When the (101) face of KRhGe (No. 62) is calculated with DFT (r2SCAN), the surface formation energy is 0.3 J/m².
When L12 ZrIr3 is calculated with DFT-PBE, the E_form is -0.7 eV per atom.
We ran hybrid DFT (HSE06) on Cs3Sb2Cl9 (No. 160) and found that its computed min. direct gap is 3.93 eV. Experimentally, Cs3Sb2Cl9 (orthorhombic beta phase, Pnma) has an optical gap of 2.98 eV (UV-vis diffuse reflectance).
We ran DFT (r2SCAN) on CoUTe2 (No. 129) and found that its net spin moment is 0.4 μ_B/atom.
When trirutile-type MgTa2O6 is calculated with DFT (r2SCAN), the theoretical density is 7.81 g cm⁻³, the decomposition energy (negative if stable) is 6 meV per atom and the cohesion energy is 6.99 eV per atom.
We ran VASP (PBEsol with hybrid band edges) on WS2, doped with 10^20 cm⁻³ Nb, grown at 1100 °C with anion share 0.9 and found that its log10 of the p-type carrier density in 1/cm³ is 18.94, its log₁₀ of the solubility C_sol in cm⁻³ is 20.57 and its chemical-potential supersaturation is -0.533 eV.
When Rh(100) exposed to Pd at a flux of 0.05 ML/s at 330 K is calculated with VASP (PBE), the terrace diffusion barrier E_d is 0.694 eV, the activation barrier for downward interlayer transport is 0.729 eV, the decimal logarithm of the island density per square centimetre is 13.03, the uncovered fraction of the seed surface after depositing 1 ML is 26.8 % and the fraction of atoms incorporated into the seed layer by exchange is 0.0 %.
We ran HSE (33% exact exchange) defect energies in mass action on GaAs:Be (N_Be = 10^20 cm⁻³, T_growth = 900 °C, anion share = 0.65) (remark: in holes, at the solubility limit) and found that its log10 of the maximum achievable doping in cm⁻³ is 20.01.
We ran r2SCAN, with faces that a learned potential relaxed and DFT didn't on GdHI (P-6m2) (face: (0 0 1)) and found that its E_f (5 nm NP, from slabs relaxed by MLIP, not DFT) is -0.816 eV per atom.
When B1 KBr is calculated with DFT (r2SCAN), the V/N is 36 A^3/atom. Experiment gives it a volume of 35.94 Å³/atom (diffraction).
When Na4BaO3 (No. 162) is calculated with DFT (r2SCAN), the E_form is -1.7 eV per atom.
When Si: the Si(001) surface with 1 B, 4 P and 1 H added, structure 2eda7d is calculated with our DFT code (PBEsol), the E − E_initial is -3.00 eV.